DFT results

formula; space group; system; functional; remark; result; expt.
V2GaC; P63/mmc; (11-20) surface, 4.4 Å film; PBEsol; -; average DOS within approximately ±0.2 eV of the Fermi level 0.492 states/eV per atom; -
Po; R-3m; (10-10) surface, 9.6 Å film; N12-SX; doubtful; vacuum work function 4.41 eV; -
Ru₃PtGeSi₃; -; slab model of the (110) surface, about 11 Å thick, with Pb for the outermost Si; HSE06; -; calculated Eg 0.00 eV; -
MgAgSn; I4/mmm; neutral Sn-site vacancy (VSn), 30-atom cell; r2SCAN; -; "average displacement of first-nearest-neighbor atoms away from the defect site -0.046 Å; max. displacement of host atoms 0.102 Å"; -
CsRbCd2Sb2; P4mm; Na substituting for Cd, 1 in 8; HSE06; -; average DOS within approximately ±0.4 eV of the Fermi level 0.229 states/eV per atom; -
Sr₂ZnPBi; P2₁/m; -; HSE06; -; "unit-cell parameter a 7.705 Å; lattice constant b 4.498 Å; length of lattice vector c 9.446 Å; volumetric mass density 5.096 g cm⁻³; mean nearest-neighbor separation 2.649 Å; ∠(a, c) of the conventional cell 106.9 degrees"; -
Mg₂Y₄MnCrB₂; I4/mmm; -; PBEsol; -; average volume per atom 20.9 A^3/atom; -
ZrBrCl; R3m; atomically thin sheet, 1 layer; r2SCAN; doubtful; valence band maximum below the vacuum level 4.18 eV; -
RuPt; P-6m2; (11-20) surface, 5.5 Å film; PBEsol; -; average DOS within approximately ±0.2 eV of the Fermi level 1.659 states/eV per atom; -
In₄Al₄P₃As₅; Cm; -; LDA; -; "calculated maximum gap around the Fermi energy 0.723 eV; calculated energy gap between occupied and unoccupied states 0.723 eV"; -
Ti₂Nb₂Mo₅; Immm; -; PET-MAD-S 1.6 (machine-learned potential); -; E_f -0.10 eV per atom; -
HfZr3N4; P4/mmm; O substituting for N (next to 6 Zr), 1 in 16; PBEsol; -; average DOS within approximately ±0.4 eV of the Fermi level 0.338 states/eV per atom; -
In3Al2Ga2P2As5; Cm; -; PBEsol; -; effective mass of electrons 0.05 m₀; -
Al₈C₃N₄; R3̄m; Be replacing Al (BeAl) (next to 3 C), 1 in 24; PBEsol; -; average DOS within approximately ±0.4 eV of the Fermi level 0.121 states/eV per atom; -
LiMgPdSn-type MnFeCoSi; -; -; PBEsol; -; magnetization M 1.00 Bohr magnetons per atom; saturation moment per atom = 0.925 μB (quaternary Heusler, Y-type (LiMgPdSn))
Sc₄AsS₃; I4/mmm; -; r2SCAN+rVV10; -; average DOS within approximately ±0.4 eV of the Fermi level 0.464 states/eV per atom; -
Mg2Pb3S3Se2; R3m; (11-20) surface, 6.0 Å film; PBEsol; -; valence band maximum below the vacuum level 4.57 eV; -
GdLa₃O; Cmmm; Y replacing Gd (YGd), 1 in 6; r2SCAN; -; "average DOS within approximately ±0.4 eV of the Fermi level 0.882 states/eV per atom; electron spin polarization in an energy window around EF -0.09 %; total spin moment per cell 7.427 μ_B; maximum local spin moment 8.056 μ_B"; -
CeNi₂P₂; I4/mmm; neutral P-site vacancy (VP), 25-atom cell; r2SCAN; -; "average displacement of first-nearest-neighbor atoms away from the defect site 0.060 Å; max. displacement of host atoms 0.075 Å"; -
Cr3Si-type Nb₃Si; -; Ca replacing Nb (CaNb), 1 in 24; vdW-DF3-opt1; doubtful: it includes the strain energy of another functional's geometry; substitution energy 2.14 eV; -
paraelectric antimony sulfoiodide; -; Cd replacing Sb (CdSb), 1 in 8; BEEF-vdW; doubtful: it includes the strain energy of another functional's geometry; substitution energy 0.73 eV; -
BaPdAlSi₂(100); I4̄m2; 4.3 Å film; r2SCAN+rVV10; -; vacuum work function 3.26 eV; -
V₁₀Mo(100); C2/m; 5.3 Å film; LDA; -; vacuum work function 3.91 eV; -
Zr₂BiO₂(101); I4/mmm; 7.1 Å film; r2SCAN; -; surface formation energy 1.13 J/m^2; -
Hf₂PdGe₂(100); P4/mbm; 13.1 Å film; LDA; -; vacuum work function 3.87 eV; -
LiH₂OCl; Pmma; Br replacing Cl (BrCl), 1 in 8; PBEsol; -; substitution energy 0.40 eV; -
In₂Al₃P₂As₃; Cm; S replacing P (SP) (next to 4 Al), 1 in 6; AM05; doubtful: it includes the strain energy of another functional's geometry; substitution energy 0.40 eV; -
Ti₂Au(001); I4/mmm; 5.6 Å film; PBEsol; -; average DOS within approximately ±0.2 eV of the Fermi level 2.442 states/eV per atom; -
zircon lutetium orthovanadate; -; Ni replacing vanadium (Ni_V), 1 in 6; HSE06; doubtful; calculated maximum gap around the Fermi energy 0.894 eV; undoped LuVO4 (I41/amd): band gap = 3.79 eV (normal-incidence reflectance maximum)
HfTiN2O; I4mm; V substituting for Ti, 1 in 5; PBEsol+SOC; doubtful: the moment doesn't fit the electron count, so bands are partly filled on this k-mesh; "total spin moment per cell 0.778 μ_B; maximum local spin moment 0.629 μ_B; largest magnitude of the atomic orbital moment μL 0.014 μ_B"; -
Mg₄AlGa₃Te₄Se₆; Cm; -; PET-OMAD-S+D3(BJ) (machine-learned potential); -; average volume per atom 24.1 A^3/atom; -
MnIrCl₆; C2; atomically thin sheet, 1 layer; rev-vdW-DF2; -; magnetization M 0.50 Bohr magnetons per atom; -